Computed values

Crystal  Symmetry  System  Functional  Remark  Result  lab value
LaY3Co2In2  Cm  +1% biaxial strain in the (001) plane  PET-OMat-S (machine-learned potential)  -  strain-induced change in total energy 1.511 meV per atom; half-trace of the in-plane stress tensor (compression negative) 0.945 GPa  -
24R-SiC  R3m  -  GFN1-xTB (tight binding)  -  calculated VBM–CBM gap 2.13 eV  band gap 2.73 eV (24-layer polytype, optical)
GaAu2Te3  No. 9  -  WC  -  electronic density of states near the Fermi level (within about 0.4 eV) 0.374 states/eV per atom  -
Al3GaMg2O8  No. 160  under biaxial strain of -1.2% in the (10-10) plane  DD-RSH-CAM  -  calculated smallest valence-to-conduction band gap at the same k-point 7.701 eV  -
Rb2HCl  No. 123  -  OFR2  -  CBM effective mass 0.58 m0  -
ZrLiNaF6  No. 149  cell parameters taken from NaLiTiF6  hybrid DFT (HSE06)  -  calculated VBM–CBM gap 9.13 eV  -
Ti2ZrPb3O9  No. 123  under an applied pressure of 3 GPa  DFT (r2SCAN)  -  calculated VBM–CBM gap 1.99 eV  -
WMo2CrC4  Cm  -  DFT-PBEsol  -  electronic density of states near the Fermi level (within about 0.4 eV) 0.254 states/eV per atom; ΔE relative to the Pmm2 ordered structure (44% unlike pairs) 2.915 meV per atom  -
PdPtCo6  No. 123  under uniaxial strain of +1.2% in the [110] direction  DFT-PBEsol  -  magnetic moment 1.39 μB/atom  -
GaLa2Te  No. 63  -  DFT (r2SCAN)  -  bulk modulus B 55 GPa  -
In4CuAg  No. 12  -  DFT (r2SCAN)  -  theoretical density 8.191 g/cm^3; mean NN distance 2.879 angstrom; unit cell dimension a 14.13 angstrom; unit cell dimension b 3.237 angstrom; lattice parameter c 6.225 angstrom; interaxial angle β in the conventional cell 116.0 °  -
RePd12  Im-3  -  DFT-PBEsol  -  Poisson's ratio (Hill) 0.361; longitudinal wave velocity of the polycrystalline aggregate 4.699 km s⁻¹; transverse acoustic velocity vT in polycrystalline form 2.190 km s⁻¹; Debye temperature from elastic wave velocities 297.2 K  -
SnPb4S4Te  No. 107  under uniaxial strain of -0.5% in the [100] direction  DFT-PBEsol  -  CBM effective mass 0.17 m0  -
tetragonal perovskite strontium tin oxide  -  under an applied pressure of 1.5 GPa  hybrid DFT (HSE06)  -  unit cell dimension a 5.655 angstrom; lattice parameter c 8.195 angstrom; theoretical density 6.445 g/cm^3; mean NN distance 2.153 angstrom; shortest Sr nearest-neighbour distance 2.588 angstrom; first-shell Sr bond distance (max.) 2.828 angstrom  SrSnO3 (perovskite, Pnma) at ambient pressure: density 6.434 g/cm³ (from unit-cell volume)
C5H10N2Te2  No. 15  -  rVV10  doubtful  CBM effective mass 2.93 m0  -
ZrSe2 (zirconium(IV) selenide)  No. 160  -  HSE06+D3(BJ)  -  calculated smallest valence-to-conduction band gap at the same k-point 1.485 eV  ZrSe2 (P-3m1): smallest direct gap 1.61 eV